Simulation summary

Task: estimate the r2SCAN+rVV10 result for K2TiN2 (P-3m1) (+1.2% biaxial strain in the (0001) plane).
Answer: volume 18.5 Å³/atom

Q: What does r2SCAN+rVV10 give for Pd6CoAl2 (Fmmm) (remark: not the ground state)?
A: The volume is 14.0 Å³/atom.

Task: estimate the PET-OMat-S (machine-learned potential) result for Heusler MnCo2Si ((001) plane strained biaxially by -0.8%).
Answer: volume 11.1 Å³/atom
Experimentally, unstrained MnCo2Si (Fm-3m) has a volume of 11.09 Å³/atom (diffraction).

Task: estimate the r2SCAN result for W3Ta2TiAl2 (Pm).
Answer: volume 16.1 Å³/atom

Q: What does r2SCAN give for Ta3GaC2 (P63/mmc)?
A: The volume is 13.2 Å³/atom.

Q: What does r2SCAN+D3(BJ)-ATM give for Pt2CuAl (P4/mmm)?
A: The volume is 13.7 Å³/atom.

Q: What does PBEsol give for TiWN2 (P3m1)?
A: The volume is 11.7 Å³/atom.

Q: What does PBEsol give for Fe2IrRh3Pt3 (Cm) (remark: not the ground state)?
A: The volume is 13.7 Å³/atom.

Task: estimate the LDA result for Pb4HgSeTe4 (I4mm).
Answer: volume 30.0 Å³/atom

Q: What does r2SCAN give for CsPdC2N2Br (I4/mmm) (at 8 GPa)?
A: The volume is 20.4 Å³/atom.

Task: estimate the PBEsol result for LiTaF6 (P42/mcm).
Answer: volume 12.3 Å³/atom

Task: estimate the HSE06+D3(BJ) result for CaBi4O6Br2 (I4/mmm).
Answer: volume 17.6 Å³/atom

Q: What does PBEsol give for WCo7 (Fm-3m)?
A: The volume is 10.9 Å³/atom.

Q: What does r2SCAN give for HfTaSi (P-62m)?
A: The volume is 17.5 Å³/atom.

Q: What does r2SCAN give for Ga5AlSb4As2 (Cm)?
A: The volume is 26.8 Å³/atom.

Task: estimate the optB88-vdW result for SeO2 (P42/mnm).
Answer: volume 12.9 Å³/atom
In the lab, SeO2 (P42/mbc) shows a volume of 14.58 Å³/atom (139 K, diffraction).